* cubic HfO2 (Fm-3m, #225): r²SCAN+rVV10 G 125 GPa, tensile modulus 325 GPa [observed: HfO2 (P21/c): shear modulus = 109.2 GPa (powder, sonic resonance at room temperature); HfO2 (monoclinic, P21/c): Young's modulus = 240 GPa (298 K)]
* Nd2Ta2O7Cl2 (C2/m, #12): r²SCAN G 64 GPa, tensile modulus 166 GPa
* Pd5AlSe2 (I4/mmm, #139): r²SCAN G 23 GPa, tensile modulus 58 GPa
* BaMg2Se3 (Immm, #71): r²SCAN+rVV10 G 28 GPa, tensile modulus 71 GPa
* CuCd2GaTe4 (I-4): r²SCAN+rVV10 G 19 GPa, tensile modulus 51 GPa
* Mn2FeTaO6 (R3, #146): r²SCAN G 64 GPa, tensile modulus 169 GPa
* ε-Fe2N-type W2C: GGA-PBEsol G 180 GPa, tensile modulus 462 GPa [observed: Young's modulus = 444 GPa (polycrystal, extrapolated to zero porosity from the density dependence)]
* BaSrAuSi3 (Fmmm): r²SCAN G 47 GPa, tensile modulus 115 GPa
* Cu2ZnSiTeS3 (P1, #1): r²SCAN+rVV10 G 34 GPa, tensile modulus 90 GPa
* Ba2InO3I (P4/nmm, #129): r²SCAN G 21 GPa, tensile modulus 52 GPa
* MnAlSi (I4mm, #107): r²SCAN G 154 GPa, tensile modulus 363 GPa
* MgB2O4 (C2/c): DFT-LDA G 108 GPa, tensile modulus 269 GPa